Calculated properties

[DFT-PBEsol] HRb (Pm-3m): calculated widest band gap in the vicinity of the Fermi level = 2.197 eV, calculated ε(lowest unoccupied) − ε(highest occupied) = 2.197 eV [experimental value: HRb (Fm-3m): band gap = 4.91 eV (powder, optical transmission)]
[DFT-PBEsol] W3PN2 (R32): theoretical density = 14.38 g cm⁻³, mean nearest-neighbour (NN) spacing = 2.184 Å, a-axis lattice constant = 5.219 Å, lattice parameter c = 8.966 Å, average nearest-neighbor distance around N (CN = 6) = 2.271 Å, average nearest-neighbor distance around P (CN = 6) = 2.342 Å